Computed values

evGW@r²SCAN run on LiScHf2O6 (R3) finished: computed direct gap E_g,dir = 7.898 eV
DFT (r2SCAN) run on MgCdSe2 (magnesium cadmium selenide) (P4/mmm) (remark: doubtful: the gap is so narrow that the bands may be crossed or inverted) finished: computed direct gap E_g,dir = 1.109 eV
B3LYP run on CaOF (C2/m), under biaxial strain of +1.2% in the (001) plane finished: computed direct gap E_g,dir = 6.555 eV
r²SCAN+D3(BJ) run on VNbO5 (P4/nmm), +1.5% uniaxial strain along [100], other dimensions held finished: computed direct gap E_g,dir = 1.628 eV
PBEsol+D3 run on rhombohedral BiAlO3, under biaxial strain of +1% in the (11-20) plane finished: computed direct gap E_g,dir = 3.011 eV
HSE06+D3(BJ) run on CaS2C2O6H6 (R-3) finished: computed direct gap E_g,dir = 6.715 eV
MN12-SX run on AgAlO2 (silver aluminum oxide) (R-3m), constrained to the AgGaO2 lattice finished: computed direct gap E_g,dir = 4.653 eV
GW (G0W0@r²SCAN) run on BaTi2O5 (Pnma), +1.5% biaxial strain in the (100) plane, other dimensions held finished: computed direct gap E_g,dir = 5.033 eV
DFT (PBEsol) run on Cd3MgSe4 (cadmium magnesium selenide) (R3m) finished: computed direct gap E_g,dir = 0.808 eV
hybrid DFT (HSE06) run on cotunnite HfO2 (Pnma) finished: computed direct gap E_g,dir = 4.931 eV, median energy of optical transitions = 10.55 eV; vs experiment: HfO2 (monoclinic, P21/c): smallest direct gap = 5.61 eV (powder, 300 K, diffuse reflectance)
hybrid DFT (HSE06) run on C4H12I4N2 (P-1), 3 GPa finished: computed direct gap E_g,dir = 2.688 eV
GW (G0W0@r²SCAN) run on Li9BiSb2 (Immm), -1.5% biaxial strain in the (001) plane finished: computed direct gap E_g,dir = 1.288 eV
GLLB-SC run on KMg4PAs2 (P4/mmm), 1 GPa finished: computed direct gap E_g,dir = 2.567 eV
DFT (PBEsol) run on Al4Se4TeS (Pmm2) finished: computed direct gap E_g,dir = 2.368 eV
HSEsol run on C18H14O2Se2 (P-1), 4 GPa finished: computed direct gap E_g,dir = 1.276 eV
rSCAN run on NaAlSiTe4 (I-4) finished: computed direct gap E_g,dir = 2.126 eV
r²SCAN+rVV10 run on C22I14 (C2/m) finished: computed direct gap E_g,dir = 1.089 eV
DFT (PBEsol) run on NaAlS2 (sodium aluminum sulfide) (R-3m), constrained to the AgAlS2 lattice finished: computed direct gap E_g,dir = 1.794 eV
HSE06+D3 run on CS2 (P42/mnm), 6 GPa finished: computed direct gap E_g,dir = 3.021 eV
HSE06@PBE run on NaCNS (Pbcm) finished: computed direct gap E_g,dir = 5.384 eV
r²SCAN+D3(BJ) run on In2Si2O7 (C2/m), +2% strain along the [001] axis, no transverse cell relaxation finished: computed direct gap E_g,dir = 3.437 eV
MGGAC run on Tl2BaCd2Se4 (C2/m), on the lattice of Cs2BaCd2Se4 finished: computed direct gap E_g,dir = 2.312 eV
DFT (PBEsol) run on BaSr3O8 (barium strontium oxide) (Pmm2), shear strain of +2.25% between the [001] and [100] directions finished: computed direct gap E_g,dir = 2.847 eV
GLLB-SC run on rock-salt RbF (Fm-3m), -2% uniaxial strain parallel to [110] finished: computed direct gap E_g,dir = 11.57 eV; vs experiment: unstrained RbF (Fm-3m): band gap = 10.3 eV
HSE06+D3(BJ) run on C10H12N2 (Cc), 0.5 GPa finished: computed direct gap E_g,dir = 3.861 eV
hybrid DFT (HSE06) run on InBiV2O8 (indium bismuth vanadium oxide) (I-4) finished: computed direct gap E_g,dir = 3.639 eV, hole effective mass m_h* harmonically averaged over directions = 2.897 m₀
RS-DDH run on CsBe4P3 (cesium beryllium phosphide) (P4/mmm) finished: computed direct gap E_g,dir = 1.577 eV
DFT (LDA) run on CaSnO3 (calcium tin oxide) (R-3), shear strain of +0.75% between the [1-100] and [11-20] directions finished: computed direct gap E_g,dir = 3.310 eV
TASK run on MgTlO6I (P312) finished: computed direct gap E_g,dir = 1.769 eV
sX-LDA run on CsKLaBiTe4 (P2/m) finished: computed direct gap E_g,dir = 1.842 eV
DFT (PBEsol) run on Ge2C3 (C2/m) finished: computed direct gap E_g,dir = 0.545 eV
DFT (LDA) run on C20F18N4 (P-1) finished: computed direct gap E_g,dir = 1.706 eV